PBE+D3(BJ) gives the (010) surface of InTe [C2/m] (6.7 Å film) an EA of 4.58 eV. When undoped AgAlO2 (3-layer polytype, R-3m) is measured, the band gap is 3.2 eV (powder, diffuse reflectance). r²SCAN gives a neutral Ag monovacancy (V$_\text{Ag}$) in delafossite silver aluminium oxide [R-3m, #166] (supercell size: 28 atoms) a theoretical width of the largest electronic gap close to E$_F$ of 2.019 eV and a theoretical gap between the highest occupied and lowest unoccupied levels of 0.000 eV. HSE06@PBE gives CdAs [Pbca, #61] a theoretical band-gap energy of 0.49 eV. GGA-PBEsol gives the (11-20) face of InGaNAs [P3m1, #156] (film thickness 5.6 Å) a VBM depth below vacuum of 5.15 eV. HSE06@PBE gives neutral In on the Ga site (In$_\text{Ga}$) (site 2 of 2) in InGa$_5$As$_6$ [P31m, #157] (supercell size: 36 atoms) a theoretical width of the largest electronic gap close to E$_F$ of 0.922 eV and a theoretical gap between the highest occupied and lowest unoccupied levels of 0.922 eV. LDA predicts that Zr3C2N [P6322] has a near-Fermi-level density of states (DOS, window half-width ≈ 0.4 eV) of 0.311 states/eV per atom. MACE-MPA-0 (machine-learned potential) predicts that Sc$_2$GeSiO$_7$ [Cm, #8] has a bulk modulus K of 148 GPa. EAM (force field) gives TaNiAl2 [I-4m2] (remark: doubtful: it relaxed to a cell whose proportions differ from the given one's by over 8%) an elastic tensor component C$_{11}$ of 112.3 GPa, an elastic tensor component C$_{12}$ of 144.8 GPa, an elastic tensor component C$_{13}$ of 128.5 GPa, an elastic tensor component C$_{33}$ of 157.6 GPa and an elastic tensor component C$_{44}$ of 64.25 GPa. r²SCAN predicts that the (100) face of ordered AlSe$_{0.5}$S$_{0.5}$ [Pmn2$_1$, #31] (film thickness 9.4 Å) has a VBM depth below vacuum of 5.38 eV. r²SCAN gives a neutral Ti monovacancy (V$_\text{Ti}$) (site 3 of 4) in ordered Hf$_{0.25}$Ti$_{1.75}$N [Amm2, #38] (supercell size: 24 atoms) a mean radial shift ⟨Δr⟩ of the defect's first neighbours (negative if inward) of 0.038 Å and a greatest distance moved by any host atom of 0.111 Å. r²SCAN gives Mg substituting for Sc (Mg$_\text{Sc}$) (4-fold site) in Sc$_2$GaAlO$_6$ [Cm, #8] (25% Mg doping) a lattice parameter along the a axis of 11.95 Å, a unit-cell edge length b of 3.048 Å, a cell length c of 6.244 Å, a mean dopant-site bond length (CN = 4) of 1.961 Å and a relative variation of the volume per atom of -1.082 %. GGA-PBEsol predicts that the (0001) face of Cu$_3$Sn [P6$_3$/mmc, #194] (film thickness 4.2 Å) (remark: doubtful: the k-mesh, or the interpolation on it, may be too coarse) has a vacuum work function of 4.53 eV.